Calculated properties

C15 LaRh2 (Fd-3m) was studied in SCAN, where its energy of formation equals -0.75 eV/atom.

CuCs2Cl4 (Pnma) was studied in vdW-DF-cx, where its energy of formation equals -1.54 eV/atom.

In experiments on CdGeAs2 (I-42d), the formation enthalpy is -64.8 kJ/mol, or -0.168 eV/atom. Within PBE, chalcopyrite CdGeAs2 (I-42d) is found to have an energy of formation of -0.10 eV/atom.

Measurements on MgB4 (Pnma) find a formation enthalpy of -105.1 kJ/mol (298 K). MgB4 (Pnma) was studied in optB86b-vdW, where its energy of formation equals -0.15 eV/atom.

Measurements on ScF3 (Pm-3m) find a formation enthalpy of -389.4 kcal/mol (298 K). ReO3-type ScF3 was studied in r2SCAN, where its energy of formation equals -4.27 eV/atom.

Within RPBE, Pb2Pd (I4/mcm) is found to have an energy of formation of -0.19 eV/atom.

Within r²SCAN+rVV10, MAX-phase GaTi2N is found to have an energy of formation of -1.37 eV/atom.

Experimentally, ZnS (cubic, F-43m) has a formation enthalpy of -205.2 kJ/mol (298 K). Within PBE, wurtzite ZnS (P63mc) is found to have an energy of formation of -0.81 eV/atom.

Measurements on InMnNi2 (Fm-3m) find a formation enthalpy of -98 kJ/mol (give or take 0.021, by direct reaction calorimetry). InMnNi2 (Fm-3m) was studied in r²SCAN+rVV10, where its energy of formation equals -0.22 eV/atom.

Within PBE, Ag2KPS4 (I-42m) is found to have an energy of formation of -0.49 eV/atom.

OsGe2 (C2/m) was studied in r²SCAN+rVV10, where its energy of formation equals -0.07 eV/atom.

Within r²SCAN+D4, Ce15B8N25 (R-3c) is found to have an energy of formation of -1.66 eV/atom.

In the lab, CdCl2 (R-3m) shows a formation enthalpy of -391.5 kJ/mol (298 K). CdCl2 (R-3m) was studied in PET-MAD (a learned potential that was trained on r²SCAN), at its own relaxed structure and not DFT's, where its energy of formation equals -1.38 eV/atom.

Measurements on NbC (Fm-3m) find a formation enthalpy of -140.6 kJ/mol (298.15 K). rock-salt NbC (Fm-3m) was studied in RPBE, where its energy of formation equals -0.50 eV/atom.

Re2Al (I4/mmm) was studied in revTPSS, where its energy of formation equals -0.24 eV/atom.

Experimentally, NiCl2 (R-3m) has a formation enthalpy of -305.5 kJ/mol (CdCl2 type). Within HSE06+D3, CdCl2-type NiCl2 (R-3m) (remark: D3 may have made this false) is found to have an energy of formation of -1.32 eV/atom.

Within BLYP, Tl3AsS4 fangite (remark: it relaxed far from the starting structure) is found to have an energy of formation of -0.35 eV/atom.

In the lab, Au2Sc (I4/mmm) shows a formation enthalpy of -250.2 kJ/mol (high-temperature direct synthesis calorimetry). Au2Sc (I4/mmm) was studied in r²SCAN+D4, where its energy of formation equals -0.88 eV/atom.

Within vdW-DF2, Ti2Sm2O5S2 (I4/mmm) is found to have an energy of formation of -3.15 eV/atom.

Experiment gives BaSi2O5 (Pnma) a formation enthalpy of -585.5 kcal/mol (298 K). Within r²SCAN+D3, BaSi2O5 (Pnma) is found to have an energy of formation of -3.21 eV/atom.

In the lab, Y2O3 (Ia-3) shows a formation enthalpy of -1905.3 kJ/mol, or -3.9494 eV/atom (298 K). Within LDA, cubic Y2O3 (Ia-3) is found to have an energy of formation of -3.93 eV/atom.

As measured, Na2WO4 (Fd-3m) has a formation enthalpy of -370.2 kcal/mol (298 K). Na2WO4 (Fd-3m) was studied in LAK, where its energy of formation equals -2.44 eV/atom.

When TaCl5 (C2/m) is measured, the formation enthalpy is -859 kJ/mol (monoclinic, 298 K). Within revTPSS, TaCl5 (C2/m) (remark: it relaxed far from the starting structure) is found to have an energy of formation of -1.35 eV/atom.

In experiments on Mn5Si3 (P63/mcm), the formation enthalpy is -231 kJ/mol (298 K). hexagonal Mn5Si3 was studied in PBEsol, where its energy of formation equals -0.37 eV/atom.

As measured, CaH2 (Pnma) has a formation enthalpy of -181.5 kJ/mol (single crystal, 298 K). cotunnite-type CaH2 (Pnma) was studied in HSE06+D3, where its energy of formation equals -0.70 eV/atom.

Within PBE0, Cu3Au-type Rh3Hf is found to have an energy of formation of -0.94 eV/atom.

Within revPBE+D3, GaCr2C (P6_3/mmc) is found to have an energy of formation of -0.18 eV/atom.

Within r²SCANh, Dy2Ba3P4S16 (Pbcn) is found to have an energy of formation of -1.42 eV/atom.

Within B3LYP, sursassite (Mn2Al3Si3O14H3) is found to have an energy of formation of -2.62 eV/atom.

Within PBE, SnCs2P2Se6 (P2_1/c) is found to have an energy of formation of -0.63 eV/atom.

As measured, K2HgC4N4 (Fd-3m) has a formation enthalpy of -32.2 kJ/mol. spinel-type K2HgC4N4 was studied in vdW-DF2, where its energy of formation equals -0.10 eV/atom.

Within BLYP, Pb2Nb2O15Se4 (C2/c) is found to have an energy of formation of -1.51 eV/atom.